Simulation summary

[r²SCAN] cubic Na3InF6 (space group Fm-3m): V/N = 14.8 Å^3/atom
[GFN1-xTB (tight binding)] alpha-Si3N4 (space group P31c), +0.5% biaxial strain in the (11-20) plane: computed band gap Eg = 4.78 eV [experimental value: unstrained Si3N4 (P31c): optical gap = 5.6 eV (powder, diffuse reflectance edge)]
[GW (G0W0 from PBE)] trigonal In3BN4 (space group P3m1): computed minimum direct band gap = 0.704 eV
[PBE+D3(BJ)] monoclinic NaSbBr2Cl2 (space group Pm), +3% (100) biaxial strain: lattice constant a = 6.426 angstrom, b-axis length = 4.182 angstrom, lattice constant c = 7.372 angstrom, ρ_calc = 3.414 g/cm³, mean nearest-neighbour (NN) spacing = 2.741 angstrom, shortest Cl nearest-neighbour distance = 2.645 angstrom
[mBJ] B20 RuGe (space group P213), +3% biaxial strain in the (001) plane: computed band gap Eg = 0.00 eV [experimental value: unstrained RuGe (B20 cubic, P213): band gap = 0.15 eV (ceramic, electrical resistivity)]
[PBEsol] tetragonal SrCuNiAs2 (space group I-4m2), +1.5% (110) biaxial strain: relative change in the (110) interplanar spacing = -1.356 %
[PBEsol] orthorhombic WPtSi (space group Cmcm): density of electronic states g(E) within roughly 0.2 eV on either side of the Fermi level = 0.607 states/eV per atom
[PBEsol] paratellurite (TeO2), -3% (100) biaxial strain: lattice constant c = 7.224 angstrom, ρ_calc = 6.305 g/cm³, mean nearest-neighbour (NN) spacing = 1.922 angstrom, shortest O nearest-neighbour distance = 1.921 angstrom, longest center-to-vertex distance in the O coordination polyhedron = 2.139 angstrom, relative change in the (100) interplanar spacing = 3.228 % [experimental value: unstrained TeO2 (paratellurite, P41212): a = 4.796, c = 7.626 Å (single crystal); unstrained TeO2 (tetragonal, P41212): density = 5.99 g/cm³ (298 K, X-ray density)]
[r²SCAN] anatase-type SnO2: formation energy = -1.81 eV/atom [experimental value: SnO2 (tetragonal, P42/mnm): formation enthalpy = -581 kJ/mol (293 K)]
[revTPSS] HfTiO2S2 (space group Cmmm), at 4 GPa: computed band gap Eg = 0.00 eV
[PBEsol] rhombohedral AgCu3O2 (space group R-3m): Debye temperature ΘD from the average sound velocity = 178.8 K
[PBEsol] trigonal Ga3As2Sb (space group P3m1), fixed In3As2Sb cell: K0 = 19 GPa
[PET-OMAD-S (machine-learned potential)] orthorhombic CdPbAs2 (space group Aem2): V/N = 29.5 Å^3/atom
[LDA] cubic Sr2HfGeO6 (space group Fm-3m): electron effective mass = 0.37 m_e
[PBEsol] HfSi2C3 (space group P3m1): computed minimum direct band gap = 0.565 eV
[rev-vdW-DF2] trigonal Ta4WN4Cl4 (space group P3m1), at a pressure of 2 GPa: lattice constant a = 3.106 angstrom, lattice constant c = 25.69 angstrom, ρ_calc = 8.552 g/cm³, mean nearest-neighbour (NN) spacing = 2.209 angstrom, shortest Ta nearest-neighbour distance = 1.966 angstrom, longest center-to-vertex distance in the Ta coordination polyhedron = 2.031 angstrom
[PBEsol] alpha-quartz SiO2 (space group P3121), -2% biaxial strain in the (0001) plane: strain-induced change in total energy = 3.345 meV atom⁻¹, average of the two in-plane principal stresses (tension taken as positive) = -1.690 GPa
[PBEsol] monoclinic TaVO5 (space group Cm), +3% strain applied along the [100] axis: computed band gap Eg = 1.57 eV
[PBE+U] GdLa2V2C6 (space group I4/mmm): formation energy = 0.09 eV/atom
[SevenNet-0 (machine-learned potential)] In3GaS4, nanosheet, +1% in-plane biaxial strain: strain-induced change in total energy = 1.568 meV atom⁻¹, mean in-plane 2D stress (positive = tensile) = 0.762 N/m
[rSCAN] monoclinic SnReS4 (space group P2/m), at a pressure of 6 GPa (remark: doubtful: the average over energy may be far from the value at the Fermi level itself, and can even change the other way): density of electronic states g(E) within roughly 0.2 eV on either side of the Fermi level = 0.567 states/eV per atom
[PBE0@PBE] monoclinic AgAsO3 (space group C2/c), applied [100]–[010] shear of +3.6%: computed band gap Eg = 2.99 eV
[PBE+D3(BJ)] orthorhombic AlOCl (space group Pmmn), +2% [100] uniaxial strain, lateral dimensions fixed (remark: without LO-TO splitting): top zone-centre optical mode = 783 cm-1
[r²SCAN] ScBiSe2Te, nanosheet (remark: doubtful): ionization potential = 5.11 eV
[SCAN] monoclinic CaMgH4 (space group P21/m), -1.5% (010) biaxial strain: computed minimum direct band gap = 3.534 eV
[WC] zinc-blende SiGe (space group F-43m) (remark: doubtful: it includes the strain energy of another functional's geometry): relative total energy (P3m1 phase taken as zero) = -1.95 meV atom⁻¹
[PET-OMAD-S (machine-learned potential)] rhombohedral Al2CS (space group R3m), -1% strain applied along the [1-100] axis (remark: without LO-TO splitting): top zone-centre optical mode = 728 cm-1
[PET-OMat-S (machine-learned potential)] HfZr2NbO8 (space group P-4m2): V/N = 11.3 Å^3/atom
[PBE+D3(BJ)] SnO, sheet, +4% uniaxial strain along a shortest lattice vector, other dimensions held: strain-induced change in total energy = 6.028 meV atom⁻¹, uniaxial stress (tension positive) = 1.368 N/m
[rev-vdW-DF2] tetragonal NaPdCdGa2 (space group P4/nmm), fixed SrPdCdGa2 cell (remark: doubtful: the k-mesh, or the interpolation on it, may be too coarse): density of electronic states g(E) within roughly 0.2 eV on either side of the Fermi level = 0.409 states/eV per atom
[MACE-MPA-0 (machine-learned potential)] orthorhombic TiTaRuCo5 (space group Pmm2), +1% (100) biaxial strain: V/N = 12.5 Å^3/atom
[PBE] trigonal Pb2SSe (space group P3m1): V/N = 35.1 Å^3/atom